First-principles data

Fd-3m C(111) on Fd-3m Si(111) by r2SCAN+rVV10 => shortest distance across 1.95 Å
indium arsenide/In0.125Al0.75Ga0.125As0.625Sb0.375 grown on InP(001) by HSE06 with spin–orbit coupling => electron barrier from the first layer into the second 1.10 eV, hole barrier from the first layer into the second 0.110 eV, calculated first layer's gap 0.319 eV, calculated second layer's gap 1.53 eV
Ca2HfGeO6 in No. 146 by DFT (r2SCAN) => magnetic moment 0.00 μB/atom
MnFe3Co2Rh2 in No. 224 by DFT (r2SCAN) => strain at the best match to InP(001) that keeps its symmetry 0.5 %, smallest cell that fits InP(001) within 2% 35 Å², strain at the best simple match to InP(001) that keeps its symmetry 0.5 %, strain at the best simple match to InP(001) 0.5 %
trigonal magnesium chloride (0001)/trigonal Ag2BaS2 (0001) stack by r2SCAN+rVV10 with HSE06 band edges => valence offset (film less substrate) -3.80 eV, conduction offset (film less substrate) 1.21 eV
c-BN by r2SCAN+rVV10 => volume 5.9 Å³/atom [experiment: volume = 5.91 Å³/atom (diffraction)]
cubic argon (111) deposited on hexagonal silicon nitride (0001) by r2SCAN+rVV10 => work of separation 0.146 J/m², shortest distance across 3.45 Å, interface dipole -0.172 eV
F-43m TiCoSb(110) on P-3m1 CaMg2N2(10-11) by r2SCAN+rVV10 => work of separation 1.27 J/m², shortest distance across 2.00 Å, interface dipole 2.69 eV
β-Al0.75In0.25GaO3/β-Al1.5In0.25Ga0.25O3 on β-Al0.75In0.25GaO3(010) by a dielectric-dependent hybrid with spin–orbit coupling (remark: this method failed a lab check: barrier for holes) => hole barrier from the first layer into the second 0.180 eV
half-Heusler TiFeSb by DFT (r2SCAN) => volume 18.0 Å³/atom
hexagonal lanthanum (0001) deposited on hexagonal gallium nitride (0001)A by r2SCAN+rVV10 (remark: this method failed a lab check: work of separation) => work of separation 3.56 J/m²
film of Pt3Sn (111) on tungsten trioxide (−101) (monoclinic tungsten trioxide structure) by r2SCAN+rVV10 (remark: this method failed a lab check: a work of adhesion's change between two substrates) => work of separation 0.490 J/m², work of adhesion (at most twice the metal's surface energy) 0.494 J/m², contact angle 135 degrees
C2/m Ni3Sn4(100) on P63/mmc InGaO3(10-12) by r2SCAN+rVV10 => shortest distance across 1.78 Å, interface dipole -1.74 eV
fcc platinum (100) deposited on cubic sodium chloride (100) by r2SCAN+rVV10 => shortest distance across 2.58 Å, interface dipole 2.55 eV
NaLiSrSiO4 in No. 82 by DFT (r2SCAN) => volume 11.9 Å³/atom
orthorhombic titanium monosilicide (001) deposited on thortveitite-type indium disilicate (110) by r2SCAN+rVV10 => shortest distance across 1.76 Å, interface dipole -0.475 eV
C2/m TaSb2(001) on P21/c As2Se3(010) by r2SCAN+rVV10 (remark: this method failed a lab check: work of separation) => work of separation 1.99 J/m²
Pmc21 ScAlN2(010) [wurtzite (10-10)] on R3m InSe(0001) by r2SCAN+rVV10 => work of separation 0.576 J/m², shortest distance across 3.08 Å, interface dipole -0.589 eV
InxAl1−xAs (x = 0.5)/GaAs1−xSbx (x = 0.9375) grown on InP(110) by HSE06 with spin–orbit coupling => electron barrier from the first layer into the second 0.163 eV, hole barrier from the first layer into the second -1.16 eV, calculated first layer's gap 1.42 eV, calculated second layer's gap 0.428 eV
hexagonal beryllium oxide (10-10) deposited on hexagonal praseodymium bromide (10-10) by r2SCAN+rVV10 => work of separation 0.339 J/m², shortest distance across 2.41 Å, interface dipole 0.286 eV
cubic calcium (111) deposited on α2-Ti3Al (0001) by r2SCAN+rVV10 => work of separation 2.19 J/m², shortest distance across 2.97 Å, contact potential -1.14 eV
Sc0.7Y0.3O1.5/4H-SiC interface by DFT (r2SCAN) (remark: a learned potential made the glass) => insulator density 4.02 g/cm³, insulator's optical permittivity 3.95
Ni4GeSi3 in No. 11 by DFT (r2SCAN) => shear modulus 85 GPa, Young's modulus 220 GPa
Fm-3m SrO(100) on Immm CsS(011) by r2SCAN+rVV10 with HSE06 band edges => valence offset (film less substrate) -0.439 eV, conduction offset (film less substrate) 1.63 eV